{"compound": "YPd3Ge", "space_group": "P4mm, no. 99", "system": "+2% isotropic strain within the (001) plane", "method": "PBE", "electronic density of states near the Fermi level (within about 0.2 eV) [states/eV per atom]": 0.574, "elastic strain energy [meV per atom]": 4.721, "mean in-plane stress σ∥ (positive = tensile) [GPa]": 1.964}
{"compound": "CrTiHfN3", "space_group": "P3m1", "system": "+2% biaxial strain in the (0001) plane", "method": "PBEsol", "electronic density of states near the Fermi level (within about 0.2 eV) [states/eV per atom]": 0.424, "spin polarisation of the electronic states near the Fermi level [%]": 1.85, "maximum local spin moment [Bohr magnetons]": 1.741}
{"compound": "Ti4C3N", "space_group": "Pm-3m, no. 221", "method": "LDA (VWN)", "electronic density of states near the Fermi level (within about 0.2 eV) [states/eV per atom]": 0.225}
{"compound": "CuZn2GaSe4", "space_group": "R3m", "system": "-1% biaxial strain in the (0001) plane", "method": "LDA", "electronic density of states near the Fermi level (within about 0.2 eV) [states/eV per atom]": 0.197, "elastic strain energy [meV per atom]": 1.794, "mean in-plane stress σ∥ (positive = tensile) [GPa]": -1.326}
{"compound": "TiSi2TaC4", "space_group": "P3m1, no. 156", "system": "uniaxial [0001] strain of +1.5%", "method": "PBE", "electronic density of states near the Fermi level (within about 0.2 eV) [states/eV per atom]": 0.283, "elastic strain energy [meV per atom]": 2.437, "uniaxial stress σ (positive in tension) [GPa]": 4.489}
{"compound": "VPtSSe3", "space_group": "P3m1", "system": "+4.5% shear strain between [1-100] and [0001]", "method": "r²SCAN+D3(BJ)-ATM", "electronic density of states near the Fermi level (within about 0.2 eV) [states/eV per atom]": 0.456, "spin polarisation of the electronic states near the Fermi level [%]": 75.42, "maximum local spin moment [Bohr magnetons]": 1.462}
{"compound": "CoIrGe2Si2", "space_group": "R-3m, no. 166", "method": "PBEsol", "electronic density of states near the Fermi level (within about 0.2 eV) [states/eV per atom]": 0.378}
{"compound": "Ga3Al", "space_group": "I4/mmm", "system": "at 16 GPa", "method": "PBEsol", "electronic density of states near the Fermi level (within about 0.2 eV) [states/eV per atom]": 0.383}
{"compound": "PtSiCSn", "space_group": "P3m1, no. 156", "system": "+0.75% isotropic strain within the (0001) plane", "method": "r²SCAN+rVV10", "electronic density of states near the Fermi level (within about 0.2 eV) [states/eV per atom]": 0.279}
{"compound": "palladium", "method": "PBEsol", "electronic density of states near the Fermi level (within about 0.2 eV) [states/eV per atom]": 2.132, "average Fermi velocity [10⁵ m/s]": 2.935, "arithmetic mean of the Voigt and Reuss shear moduli [GPa]": 54.93, "Hill-averaged Young's modulus [GPa]": 151.3, "C11 [GPa]": 247.6, "C12 [GPa]": 184.4, "experiment": "shear modulus = 48.1 GPa (293 K), Young's modulus = 123 GPa (polycrystal, 293 K), C11 = 227.1 GPa (single crystal, 300 K), C12 = 176.04 GPa (fcc, single crystal, 300 K, adiabatic)"}
{"compound": "WMoSb2", "space_group": "P-6m2, no. 187", "system": "under biaxial strain of +1.6% in the (10-10) plane, other dimensions fixed", "method": "PBE", "electronic density of states near the Fermi level (within about 0.2 eV) [states/eV per atom]": 0.551, "average Fermi velocity [10⁵ m/s]": 4.775, "elastic strain energy [meV per atom]": 11.22, "mean in-plane stress σ∥ (positive = tensile) [GPa]": 5.490}
{"compound": "Li2PbSiO4", "space_group": "Pmmm, no. 47", "method": "r²SCAN", "electronic density of states near the Fermi level (within about 0.2 eV) [states/eV per atom]": 0.071}